tetragonal CsRbMgSe₂ [I4̄m2] by optB88-vdW → hole effective mass (harmonic mean over directions) 2.757 m0
trigonal Sn₂SiGe₃ [P3m1] by PET-OMat-S (machine-learned potential) → incompressibility 50 GPa
tetragonal PdIn₆ [P4/mmm] by r2SCAN → DOS near E_F (about ±0.2 eV) 0.424 states/eV per atom
V3Te2 [I4/mmm] by rVV10 (remark: without LO-TO splitting) → ω_max(Γ) 323 cm^-1
D022 MoNi₃ by SevenNet-0 (machine-learned potential) → G_Hill 60.14 GPa, modulus of elasticity (Hill average) 165.6 GPa, c11 254.7 GPa, c12 209.7 GPa, c13 201.8 GPa, c33 285.8 GPa
monoclinic K₃Pr₂YS₆ [C2/m] by PET-OMat-S (machine-learned potential) → volume 27.9 Å3/atom
rhombohedral Cu₃Si₂ [R3̄m] by HSE06 → calculated bandgap energy 0.00 eV
rhombohedral Ba₄N₂HI [R3̄m], +2.25% uniaxial strain along [0001] by r2SCAN → total energy per atom referenced to zero strain 2.265 meV atom⁻¹, tension-positive uniaxial stress 1.171 GPa
tetragonal NaAlSiO₄ [I4̄] by revTPSS → volume 13.6 Å3/atom [observed: NaAlSiO4 (P32): volume = 13.44 Å³/atom (300 K, diffraction)]
KAlGeO4 [I-4] by SevenNet-0+D3(BJ) (machine-learned potential) → volume 16.1 Å3/atom
orthorhombic Cs₂Pd₂PtSe₄ [Fmmm] by r2SCAN → static dielectric constant ε_0 9.3
monoclinic Al₄InNPAs₃ [Cm] by r2SCAN → ΔH_f -0.62 eV/atom
orthorhombic TaRh₂B₄ [Immm], +0.75% uniaxial strain along [001] by PBEsol → frequency of the lowest Γ-point optical mode (negative values denote imaginary frequencies) 117.1 cm^-1
monoclinic CaMnTe₂O₈ [C2/m] by HSE06 (remark: doubtful: two programs disagree under PBEsol) → frequency of the lowest Γ-point optical mode (negative values denote imaginary frequencies) 90.27 cm^-1
CoBiS [Pmn21], +2.25% biaxial strain in the (010) plane by rev-vdW-DF2 → DOS near E_F (about ±0.2 eV) 0.462 states/eV per atom, total energy per atom referenced to zero strain 9.319 meV atom⁻¹, average in-plane stress (tensile positive) 3.655 GPa
triclinic MgZnSi₂Sb₃P [P1], -1.6% uniaxial strain along [001] by PBEsol (remark: without LO-TO splitting) → ω_max(Γ) 439 cm^-1